R8 germanium | LDA (remark: doubtful: it includes the strain energy of another functional's geometry) | total energy with respect to the P43212 structure: 7.24 meV per atom
In2STe2, 2D slab | PBE+D3(BJ) (remark: doubtful) | work function Φ: 5.60 eV
tetragonal CaO9Pb2Ta3 (#123) | MACE-MPA-0 (machine-learned potential) | bulk modulus: 180 GPa
cubic SrF2 (Fm-3m), +1% biaxial strain in the (110) plane | PBEsol | theoretical min. direct gap: 6.865 eV
tetragonal HfO4V (#115) | PBEsol | enthalpy of formation: -2.87 eV atom⁻¹
cubic NiV2 (#225), at 3 GPa | MEAM (force field) | lowest optical phonon frequency at Γ (imaginary shown as negative): 214.9 1/cm
zinc-blende GaP (F-43m) | PBE+D3(BJ) (remark: without LO-TO splitting) | highest optical phonon frequency at Γ: 367 1/cm; vs observed: highest zone-centre phonon = 364.8 cm⁻¹ (far-infrared ellipsometry)
tetragonal CaFeMnP2 (#119) | SevenNet-0 (machine-learned potential) (remark: without LO-TO splitting) | highest optical phonon frequency at Γ: 369 1/cm
cubic EuSn3 (#221) | r²SCAN (remark: not the ground state) | magnetic moment: 1.72 Bohr magnetons per atom
tetragonal Al2BiLaO6 (#121) | r²SCAN (remark: doubtful) | m_h* (harmonic average over directions): 1.254 m_e
rhombohedral CuInTe2 (copper indium telluride) (#160) | PET-MAD-S 1.6 (machine-learned potential) | volume per atom: 30.1 Å3/atom; vs observed: CuInTe2 (I-42d): volume = 29.33 Å³/atom (diffraction)
W2ReO9 (Cmmm), +0.75% uniaxial strain along [100] | LDA | elastic strain energy: 0.515 meV per atom | uniaxial stress (tension positive): 1.702 GPa